First-principles data

Crystal  Space group  experiment  Theory  Volume [Å3/atom]
cubic NaTaO3  -  volume 12.15 Å³/atom (diffraction)  r²SCAN  12.3
Sc2FeAl4Ga2  I4/mmm  -  revTPSS  16.9
CsKNa2Mg4As4  I4mm  -  r²SCAN  27.4
beryllium oxide (BeO)  Fm-3m  BeO (P63mc): volume 6.90 Å³/atom (diffraction)  r²SCAN  6.0